DFT results

YGaN2 in Pmc2_1 was studied in HSE, where its calculated direct gap E_g^dir equals 2.39 eV and its calculated E_g^SOC equals 2.32 eV.
Within HSE, BaGeO3 in P6_3/mmc is found to have a calculated direct gap E_g^dir of 5.57 eV.
CeHf3O8 in P-1 was studied in HSE, where its calculated direct gap E_g^dir equals 3.94 eV.
γ-B was studied in HSE, where its calculated direct gap E_g^dir equals 2.39 eV. Measurements on B (Pnnm) find a band gap of 2.1 eV (γ (orthorhombic)).
Within HSE, K3BiAs6Se12 in P-3 is found to have a calculated direct gap E_g^dir of 2.08 eV.
SnS2 in P2_1/c was studied in HSE06+D3, where its calculated direct gap E_g^dir equals 2.87 eV, its theoretical density equals 3.80 g/cm³ and its formation energy ΔE_cp relative to the most competing phases equals 149 meV per atom. When SnS2 (P-3m1) is measured, the smallest direct gap is 2.88 eV (optical measurement). When SnS2 (berndtite, P-3m1) is measured, the density is 4.5 g/cm³ (synthetic).
Sr2Bi2O2Se3 in C2/m was studied in HSE, where its calculated direct gap E_g^dir equals 1.73 eV.
Within HSE, Ra5Ga6O14 in Cmc2_1 is found to have a calculated direct gap E_g^dir of 4.15 eV, a theoretical density of 6.90 g/cm³ and a formation energy ΔE_cp relative to the most competing phases of 66 meV per atom.